Calculated properties

r²SCAN predicts that La15ScSi24O72 (space group #1) has a net spin moment of 0.00 μB/atom.

r2SCAN+rVV10 gives Cd4TeS3 (space group #31) a net spin moment of 0.00 μB/atom.

the study of a defect (r2SCAN+rVV10, against HSE06's band edges, with one trapped carrier's self-interaction removed) gives the point defect Cu_Cd in Cd4BeTe5 (space group #82) a defect formation enthalpy at mid-gap EF under the growth conditions most favourable to the defect of 0.10 eV and a defect formation energy E_f (most stable site, EF at mid-gap, growth conditions favoring the defect) of 0.10 eV.

When La2Zr2O7 (Fd-3m) is measured, the volume is 14.26 Å³/atom (diffraction). r2SCAN, at 300 K with vibrations gives lanthanum zirconium oxide pyrochlore a r2SCAN volume at room temperature including vibrational effects of 14.54 Å³/atom.

HSE predicts that K3BiAs6Se12 (space group #147) has a calculated bandgap of 2.15 eV.

r2SCAN+rVV10 gives Ba2RhCu (space group P63/mmc) an a-axis plasma frequency of 1.76 eV, an ωp,b of 1.76 eV, an intraband plasma frequency for c-axis polarisation of 2.51 eV and a plasma frequency maximized over polarization directions of 2.51 eV.

the study of doping limits (r2SCAN, against HSE06's band edges) predicts that BaZn2P2 (space group #62) has an n-type doping limit below the conduction band minimum of -0.127 eV and a p-type doping limit above the VBM of -0.67 eV.

G0W0@r2SCAN gives InAl2N3 (space group Cm) a calculated electronic energy gap Eg in the G0W0 approximation of 3.27 eV.

r2SCAN+rVV10 predicts that Ba6Mg23 (space group Fm-3m) has a G of 18 GPa and a modulus of elasticity of 43 GPa.

r²SCAN predicts that Ti4AgZn (space group #123) has a ΔEf of -0.11 eV atom⁻¹.

r²SCAN predicts that the (10-11) surface of Hf3Ru3SnAs2 (space group P-62m) has a surface energy γ of 1.61 J/m^2.

RPBE predicts that the (110) surface of Zr3Ge (space group P42/n) (remark: on (110), next to Zr) has a final-state energy EFS for H2 dissociation (adjacent fragments, RPBE) of -1.14 eV.

r²SCAN predicts that palladium(II) diphosphate (space group #15) has a ΔEf of -1.64 eV atom⁻¹.

r²SCAN gives the (211) A15 Ti3Au surface a surface energy γ of 2.15 J/m^2.

r²SCAN gives δ-strontium metasilicate a net spin moment of 0.00 μB/atom.

r²SCAN gives Y2Ni5B4 (space group #12) a density ρ of 6.59 g/cm3, an energy relative to competing phases of 28 meV per atom, a cohesive energy of 5.65 eV atom⁻¹ and an electronic DOS g(EF) of 0.45 per eV per atom.

BEEF-vdW, on RPBE's structures predicts that the (111) beta-MgPd3 surface has a ΔE_ads of O* (DFT, BEEF-vdW) of 0.82 eV, a BEEF-vdW-computed energy of adsorption for OOH of 3.12 eV and a ΔΔE_ads(O − OOH) from DFT with BEEF-vdW of -2.30 eV.

r²SCAN gives the (150) Zr2ZnN surface (space group #63) a surface energy γ of 1.62 J/m^2.

r²SCAN gives the (01-1) surface of Cu2InAlSeS3 (space group P1) a surface energy γ of 0.52 J/m^2.

r²SCAN predicts that the (110) surface of BaSnS3 (space group Pnma) has a surface energy γ of 0.42 J/m^2.

r²SCAN gives CuZn18W17N36 (space group #156) (remark: the magnetic order is undecided) a maximum local magnetic moment of 0.17 μ_B, a spontaneous magnetization of 0.02 T and a FM stabilisation energy against the most favourable competing order of 1 meV per magnetic atom.

r²SCAN gives the (010) BaMg2O3 surface (space group #36) a valence band maximum below the vacuum level of 4.29 eV.

HSE gives Cu2ZnSnTeSe3 (space group #1) (carriers: holes) a smallest principal hole effective mass (HSE06) of 0.34 m_0, a HSE06 hole effective mass along the heaviest direction of 0.99 m_0, an assured DOS mass md* for holes from HSE06 of 0.49 m_0, a HSE06 hole complexity factor of 1.0, an assured HSE06 complexity factor for holes of 1.0 and a smallest HSE06-calculated vertical energy distance from the hole band to the next band near the VB edge of 0.05 eV.

r²SCAN predicts that the (001) W2Al surface (space group #140) has a surface energy γ of 2.83 J/m^2.